With strained cells' stresses (r²SCAN+rVV10), we obtain for CsICl2 [R-3m] (temperature: 300, bands: hse06, carriers: holes, doping: 19) a longitudinal modulus, as AMSET was given it of 28 GPa.
Calculations on cubic Nb2ReOs [Fm-3m] with linear response in PBEsol yield an electron-phonon coupling λ of 0.99.
Calculations on hexagonal Ti2Sn [P63/mmc] with r²SCAN+rVV10 yield a density of 6.59 g/cm³, an energy above competing phases of 13 meV/atom, a cohesive energy of 4.84 eV/atom and a states at Fermi level of 0.28 per eV per atom.
With r²SCAN+rVV10, we obtain for Yb3SbN [Pm-3m] an energy of formation of -1.38 eV per atom.
With r²SCAN+rVV10, we obtain for orthorhombic K2PtS2 [Immm] (remark: or more) a hole mass in the heaviest direction of 50 mₑ.
Calculations on tetragonal NaAuF4 (sodium tetrafluoroaurate) [I41/a] with HSE06 yield a calculated least direct gap of 4.71 eV.
With r2SCAN, we obtain for hexagonal Au3NbTe4 [P63/mmc] a volume of 25.2 Å³ per atom.
With r²SCAN, of the electrons alone, at long wavelengths, we obtain for Be4O(SO4)3 [F-43c] a birefringence of 0.000 and a refractive index of 1.416.
With r²SCAN+rVV10, we obtain for cubic Cs3PtF [Pm-3m] a net moment of 0.00 μB per atom.
Calculations on trigonal Cs2BiReO6 [P3m1] with r2SCAN (remark: without LO-TO splitting) yield a top optical phonon of 916 cm⁻¹.
With r²SCAN+rVV10, we obtain for Ba2YPO6 [Fm-3m] an energy of formation of -3.12 eV per atom.
With r2SCAN, we obtain for CaMg2P2 [P-3m1] an energy of formation of -1.15 eV per atom.
Calculations on NaY3SiS7 [P63] with r²SCAN, of the electrons alone, at long wavelengths yield a birefringence of 0.028 and a refractive index of 2.517.
Calculations on Sc3As2Te [P-3m1] with r2SCAN yield a phonon-limited resistivity at 300 K along the best direction in r2SCAN of 14.86 μΩ cm, a ratio of the highest to the lowest resistivity by direction in r2SCAN of 3.64, a phonon-limited resistivity at 77 K by Ziman's formula in r2SCAN of 2.25 μΩ cm, a rise of the phonon-limited resistivity with temperature at 300 K in r2SCAN of 0.38 % per K, a Drude lifetime of the electrons at 300 K in r2SCAN of 24.1 fs and a plasma energy in r2SCAN of 3.22 eV.
Calculations on baddeleyite-type NbON [P21/c] with HSE06 yield a calculated least direct gap of 2.88 eV. Experimentally, NbON (P21/c) has an optical gap of 2.1 eV (at an unstated temperature, on a film).
Calculations on trigonal SrInAsO [P3m1] with r2SCAN yield a volume of 23.2 Å³ per atom.